First-principles data

| Crystal | Symmetry | Case | expt. | Theory | Volume per atom [A^3/atom] |
|---|---|---|---|---|---|
| Rb3K2LiBi2 | R-3m, rhombohedral | - | - | PET-OMat-S+D3(BJ) (machine-learned potential) | 40 |
| SnGeSe2 | C2/m, monoclinic | uniaxial strain ε = +2% along [0001] | - | DFT (PBEsol) | 24 |
| ZrMnPd6 | P4/mmm, tetragonal | - | - | DFT (PBEsol) | 15 |
| TaSe2 | P21/c | - | TaSe2 (P63/mmc): volume = 21.75 Å³/atom (diffraction) | DFT (PBEsol) | 22 |
| MoN | P63/mmc | - | MoN (P63mc): volume = 10.01 Å³/atom (diffraction) | SevenNet-0 (machine-learned potential) | 10 |
| Y3PtAg2 | P4/mmm, tetragonal | - | - | DFT (r2SCAN) | 23 |
| W2Rh4CuNi | P4/nmm, tetragonal | - | - | DFT (PBEsol) | 13 |
| GeCO4 | I-4, tetragonal | - | - | hybrid DFT (HSE06) | 11 |
| Nb4Ag | I4/m, tetragonal | - | - | SevenNet-l3i5 (machine-learned potential) | 18 |
| Ga2Se3 | P61, hexagonal | (10-10) biaxial strain, ε = +0.5% | unstrained Ga2Se3 (Cc): volume = 24.56 Å³/atom (diffraction) | hybrid DFT (HSE06) | 26 |
| Mg2CdZnO4 | Pm, monoclinic | uniaxial strain ε = +1.6% along [100] | - | MACE-MPA-0+D3(BJ) (machine-learned potential) | 13 |
| SrInAlS4 | P4/nbm | - | - | DFT (PBEsol) | 25 |
| InGaSTe | Ima2, orthorhombic | at 4.5 GPa | - | PET-OMat-S (machine-learned potential) | 24 |
| Nb3W5 | Im-3m, cubic | (001) biaxial strain, ε = -2.4% | - | PET-OMat-S (machine-learned potential) | 16 |
| SrN6 | Fddd, orthorhombic | - | - | PBEsol+D3(BJ) | 14 |
| IrCo3Ni | Imm2, orthorhombic | (010) biaxial strain, ε = +1% | - | rVV10 | 12 |